Computed values

We ran GGA-PBEsol on ScNb2Si2 (scandium niobium silicide) (P4/mbm) and found that its volume is 16.1 Å³ per atom.

We ran GGA-PBEsol on LaNi2PC (Cmcm) and found that its volume is 13.7 Å³ per atom.

When Pt5SiP (P4/mmm) is calculated with PET-OMat-S (machine-learned potential), the volume is 15.3 Å³ per atom.

When TiWGe (titanium tungsten germanide) (P4/nmm) is calculated with r²SCAN, the volume is 15.3 Å³ per atom.

When HfTiMoPd intermetallic (F-43m) is calculated with HSE, the volume is 16.6 Å³ per atom.

We ran r²SCAN on AuCu2SbS4 (I-42m) (uniaxial [001] strain of +2%) and found that its volume is 20.7 Å³ per atom.

We ran r²SCAN on MgB2GeN4 (I-42m) (uniaxial [100] strain of -2.4%) and found that its volume is 8.4 Å³ per atom.

When NiAs-type PtSn (P63/mmc) is calculated with GGA-PBEsol, the volume is 20.0 Å³ per atom. Measurements on PtSn (P63/mmc) find a volume of 19.81 Å³/atom (diffraction).